{"compound": "Hf6Pb2Si", "space_group": "P-62m", "method": "r2SCAN meta-GGA", "volume [Å³/atom]": 21.5}
{"compound": "AlGeTe", "space_group": "R3̄m", "method": "optB88-vdW", "volume [Å³/atom]": 28.9}
{"compound": "Pr₂Ir₃Al", "space_group": "R3̄m", "method": "r2SCAN meta-GGA", "shear modulus [GPa]": 59, "Young's modulus [GPa]": 157}
{"compound": "LaNbGe₃(101̄0) surface", "space_group": "P6₃/mmc", "method": "r²SCAN+rVV10", "work function [eV]": 3.97}
{"compound": "TiNb₄Mo₃", "space_group": "Pmmm", "method": "r2SCAN meta-GGA", "shear modulus [GPa]": 60, "Young's modulus [GPa]": 163}
{"compound": "Sc4Co3Cu", "space_group": "P4/mmm", "method": "r2SCAN meta-GGA", "mean energy of a set of vacancies [eV]": 1.50}
{"compound": "1T-ZrS₂", "space_group": "P3̄m1", "experiment": "band gap = 1.78 eV (single crystal, optical absorption)", "method": "HSE06 hybrid DFT", "calculated least direct gap [eV]": 2.39, "calculated band gap with spin-orbit coupling [eV]": 1.67}
{"compound": "NbCoSn", "space_group": "F4̄3m", "method": "r²SCAN+rVV10", "energy of formation [eV/atom]": -0.31}
{"compound": "Mg2HgCdSe4", "space_group": "I-42m", "system": "neutral Cd vacancy, Cd-rich", "method": "r²SCAN+rVV10", "defect formation energy [eV]": 3.56}
{"compound": "Nd₃FeGaSe₇(101̄0) surface", "space_group": "P6₃", "method": "RPBE", "adsorption energy of CO by RPBE [eV]": -0.68}
{"compound": "NdPS", "space_group": "Pnma", "method": "r²SCAN+rVV10", "volume [Å³/atom]": 21.8}
{"compound": "GdNi₂Ga(001) surface", "space_group": "Pmma", "system": "slab: large", "method": "r2SCAN meta-GGA", "adsorption energy of OH by r2SCAN [eV]": -1.73}